{"formula": "VF4", "sg": "P21/c", "case": "spins ferromagnetic", "xc": "rev-vdW-DF2", "magnetic moment [Bohr magnetons per atom]": 0.20}
{"formula": "Cs3FeO4", "sg": "I4/mmm", "xc": "PBEsol+SOC", "magnetic moment [Bohr magnetons per atom]": 0.62}
{"formula": "W2MnPtNi2", "sg": "P4mm", "case": "+1.6% biaxial strain in the (100) plane", "xc": "SOGGA", "magnetic moment [Bohr magnetons per atom]": 0.00}
{"formula": "hexagonal Ni₃Pt", "sg": "No. 194", "xc": "GGA-PBEsol", "magnetic moment [Bohr magnetons per atom]": 0.60, "measured": "Ni0.75Pt0.25 (alloy): saturation moment per atom = 0.44 μB"}
{"formula": "tetragonal VFe", "sg": "No. 123", "xc": "v2-sregTM", "remark": "doubtful", "magnetic moment [Bohr magnetons per atom]": 0.43, "measured": "VFe (Pm-3m): saturation moment per atom = 0.41 μB (saturation magnetisation)"}
{"formula": "hexagonal Ti₂FeN", "sg": "No. 194", "xc": "LDA", "magnetic moment [Bohr magnetons per atom]": 0.00}
{"formula": "CuTiF6", "sg": "Immm", "case": "on the lattice of CuZrF6", "xc": "HSE", "magnetic moment [Bohr magnetons per atom]": 0.12}
{"formula": "trigonal CuRhF₆", "sg": "No. 163", "xc": "GGA-PBEsol", "magnetic moment [Bohr magnetons per atom]": 0.25}
{"formula": "rhombohedral CaLa₂IrO₆", "sg": "No. 148", "xc": "LDA", "magnetic moment [Bohr magnetons per atom]": 0.10}
{"formula": "rhombohedral Co₃PtCu", "sg": "No. 160", "case": "at 5 GPa", "xc": "r²SCAN", "magnetic moment [Bohr magnetons per atom]": 1.14}
{"formula": "trigonal KNiGaF₆", "sg": "No. 149", "xc": "SCAN0", "magnetic moment [Bohr magnetons per atom]": 0.22}
{"formula": "MnCoBi3", "sg": "Cmmm", "case": "on the lattice of MnRhBi3", "xc": "r²SCAN", "magnetic moment [Bohr magnetons per atom]": 0.94}
{"formula": "trigonal W₂Ru₇Co", "sg": "No. 156", "case": "[11̄00], [0001] shear strain component = +4.5%", "xc": "HSE", "remark": "doubtful: the cells may be in different spin or electronic states, so their differences needn't come from the stated change", "magnetic moment [Bohr magnetons per atom]": 0.17}
{"formula": "triclinic CuMnO₂", "sg": "No. 2", "case": "+1% [100] uniaxial strain", "xc": "GGA-PBEsol", "magnetic moment [Bohr magnetons per atom]": 0.00}
{"formula": "orthorhombic Mn₄Fe₂GaSn", "sg": "No. 47", "xc": "r²SCAN", "magnetic moment [Bohr magnetons per atom]": 1.98}
{"formula": "rhombohedral Y₂CoWO₆", "sg": "No. 148", "case": "constrained to the Y₂CoCrO₆ lattice", "xc": "vdW-DF-cx", "magnetic moment [Bohr magnetons per atom]": 0.17}